Computed values

According to PBEsol, orthorhombic intermetallic TiWSn4 (Fdd2) has a lattice constant a of 5.539 Å, a lattice constant b of 9.548 Å, a lattice constant c of 18.85 Å, a density of 9.415 g/cm³, a mean distance to the nearest neighbour of 2.808 Å and a mean distance from Sn to its 15 nearest neighbours of 3.290 Å.

According to r²SCAN, As substituting for Si (site 4 of 6) in monoclinic Ge2Si3 (Cm) (1 in 18) has a lattice constant a of 12.95 Å, a lattice constant b of 3.926 Å, a lattice constant c of 9.547 Å, a mean distance from the doped site to its 4 nearest neighbours of 2.457 Å and a change in volume per atom of 0.283 %.

At the PBE level, Ge substituting for Al (next to 6 Al and 6 Zn) in monoclinic intermetallic Zn2Al5 (C2/m) (4% Ge) shows a lattice constant a of 9.619 Å, a lattice constant b of 2.864 Å, a lattice constant c of 8.348 Å, a mean distance from the doped site to its 12 nearest neighbours of 2.879 Å and a change in volume per atom of 0.588 %.

According to PBEsol, Ag substituting for Zn (site 1 of 5) in Zn5SeTe4 (R3m) (1 in 20) has a lattice constant a of 4.226 Å, a lattice constant c of 52.10 Å, a mean distance from the doped site to its 4 nearest neighbours of 2.686 Å and a change in volume per atom of 0.270 %.

According to PBE, Yb substituting for Ti in cubic titanium oxide TiO2 (Fd-3m) (12.5% Yb) has a lattice constant a of 8.544 Å, a mean distance from the doped site to its 4 nearest neighbours of 2.067 Å and a change in volume per atom of 5.443 %.

According to r²SCAN, Hg substituting for Au in cubic intermetallic RbAu (Pm-3m) (1 in 16) has a lattice constant a of 4.108 Å, a mean distance from the doped site to its 8 nearest neighbours of 3.688 Å and a change in volume per atom of 0.702 %.

At the r²SCAN level, Ta substituting for Ti (site 2 of 2) in rhombohedral tungsten titanium carbide WTi3C4 (R-3m) (1 in 12) shows a lattice constant a of 3.066 Å, a lattice constant c of 30.15 Å, a mean distance from the doped site to its 6 nearest neighbours of 2.183 Å and a change in volume per atom of 0.633 %.

At the r²SCAN level, InGaN2 (I-42d) shows a lattice constant a of 4.782 Å and a lattice constant c of 9.387 Å.

At the LDA level, Ca substituting for Sc (site 2 of 2) in rhombohedral scandium indium nitride Sc4InN5 (R-3m) (8.33% Ca) shows a lattice constant a of 3.190 Å, a lattice constant c of 38.69 Å, a mean distance from the doped site to its 6 nearest neighbours of 2.340 Å and a change in volume per atom of 1.582 %.

According to PBE+D3(BJ), monoclinic Mo2SSe3 (Cm) has a lattice constant a of 12.64 Å, a lattice constant b of 3.250 Å, a lattice constant c of 5.625 Å, a density of 6.694 g/cm³, a mean distance to the nearest neighbour of 2.463 Å and a β of the conventional cell of 98.42 °.

According to PBEsol, As substituting for P in NbP (I41md) (1 in 18) has a lattice constant a of 3.326 Å, a lattice constant c of 11.30 Å, a mean distance from the doped site to its 6 nearest neighbours of 2.568 Å and a change in volume per atom of 0.568 %.

According to PBE, rhombohedral indium gallium aluminum sulfide In2GaAlS6 (R3) has a lattice constant a of 6.415 Å, a lattice constant c of 17.19 Å, a density of 4.217 g/cm³, a mean distance to the nearest neighbour of 2.472 Å and a mean distance from In to its 6 nearest neighbours of 2.643 Å.

According to LDA, Si substituting for Ga (site 1 of 2) in rhombohedral indium gallium aluminum arsenide InGa2Al2As5 (R3m) (16.7% Si) has a lattice constant a of 4.052 Å, a lattice constant c of 49.32 Å, a mean distance from the doped site to its 4 nearest neighbours of 2.407 Å and a change in volume per atom of 0.149 %.

At the PBEsol level, Bi substituting for Sn in rhombohedral SnCSi6 (R3m) (1 in 4) shows a lattice constant a of 7.491 Å, a lattice constant c of 9.281 Å, a mean distance from the doped site to its 4 nearest neighbours of 2.551 Å and a change in volume per atom of 0.728 %.

At the PBE level, Bi substituting for Sn in orthorhombic SnGeSi2O8 (Pmmm) (1 in 4) shows a lattice constant a of 2.899 Å, a lattice constant b of 6.353 Å, a lattice constant c of 6.432 Å, a mean distance from the doped site to its 6 nearest neighbours of 2.124 Å and a change in volume per atom of 2.264 %.

At the PBEsol level, monoclinic Cr2Nb2CN (P2_1/m) shows a lattice constant a of 6.083 Å, a lattice constant b of 3.035 Å, a lattice constant c of 7.220 Å, a density of 7.869 g/cm³, a mean distance to the nearest neighbour of 2.041 Å and a β of the conventional cell of 90.04 °.

In experiments on AgCsF3 (I4/mcm), a = 6.489, c = 8.52 Å (tetragonal distorted perovskite). At the PBE level, AgCsF3 perovskite shows a lattice constant a of 6.544 Å and a lattice constant c of 8.772 Å.

Experiment gives SiO2 (P212121) a = 7.09, b = 7.22, c = 7.3 Å (diffraction, on the paper's own axes). According to PBEsol, SiO2 (P212121) has a lattice constant a of 7.035 Å, a lattice constant b of 7.134 Å and a lattice constant c of 7.134 Å.

At the PBEsol level, zincblende SiGe shows a lattice constant a of 5.539 Å, a density of 3.936 g/cm³, a mean distance to the nearest neighbour of 2.398 Å and a mean distance from Si to its 4 nearest neighbours of 2.398 Å.

At the PBE level, rhombohedral GaInAsBi (R3m) shows a lattice constant a of 4.471 Å, a lattice constant c of 21.83 Å, a density of 6.175 g/cm³, a mean distance to the nearest neighbour of 2.617 Å and a shortest distance between two atoms of 2.496 Å.

According to r²SCAN, Cl substituting for Se (site 5 of 5) in trigonal Hg2Cd4SSe5 (P3m1) (1 in 15) has a lattice constant a of 4.347 Å, a lattice constant c of 21.25 Å, a mean distance from the doped site to its 4 nearest neighbours of 2.909 Å and a change in volume per atom of 1.296 %.

As measured, As2Se3 (C2/m) has a = 13.37, b = 3.73, c = 9.31 Å (powder, diffraction, on the paper's own axes). At the PBE+D3(BJ) level, As2Se3 (C2/m) shows a lattice constant a of 13.20 Å, a lattice constant b of 3.746 Å and a lattice constant c of 9.259 Å.

At the PBE level, Zr substituting for La (site 2 of 2) in cubic La2O3 (Ia-3) (1 in 16) shows a lattice constant a of 11.32 Å, a mean distance from the doped site to its 6 nearest neighbours of 2.166 Å and a change in volume per atom of -2.113 %.

According to PBEsol, Bi substituting for Ta in trigonal Zr4VTa3C4N4 (P3m1) (1 in 6) has a lattice constant a of 6.155 Å, a lattice constant c of 5.747 Å, a mean distance from the doped site to its 6 nearest neighbours of 2.462 Å and a change in volume per atom of 2.846 %.